First-principles data

monoclinic Li2MnCl4 (#12) was studied in hybrid DFT (HSE06), where its narrowing of the HSE06 gap on aligning the spins equals 0.60 eV and its HSE06 gap with parallel spins equals 4.94 eV.
tetragonal ordered In0.25Ga0.25Al0.5Sb (#82) was studied in hybrid DFT (HSE06), where its calculated band gap equals 1.27 eV.
Within DFT (r2SCAN), tetragonal Pd2ZrS4 (#88) is found to have a density of 5.67 g/cm³, an energy above competing phases of 33 meV/atom and a cohesive energy of 4.67 eV/atom.
Within DFT (r2SCAN), cubic Sc6Rh8Pt8Si7 (#225) is found to have a formation energy of -1.02 eV per atom.
Within DFT-PBE, monoclinic magnesium sulphate (#7) is found to have a volume of 17.7 Å³ per atom. As measured, MgSO4 (Pnma) has a volume of 11.30 Å³/atom (4 K, diffraction).
Within hybrid DFT (HSE06), rhombohedral AlSbO3 (#148) is found to have a calculated least direct gap of 4.70 eV.
tetragonal SrAg2SiS4 (#121) was studied in DFT (r2SCAN), where its density equals 4.35 g/cm³ and its cohesive energy equals 4.02 eV/atom. Measurements on it find a density of 4.379 g/cm³ (tetragonal, X-ray density).
Within DFT (r2SCAN), orthorhombic Zr2NiPd (#38) is found to have a density of 8.08 g/cm³, an energy above competing phases of 28 meV/atom, a cohesive energy of 5.57 eV/atom and a states at Fermi level of 0.53 per eV per atom.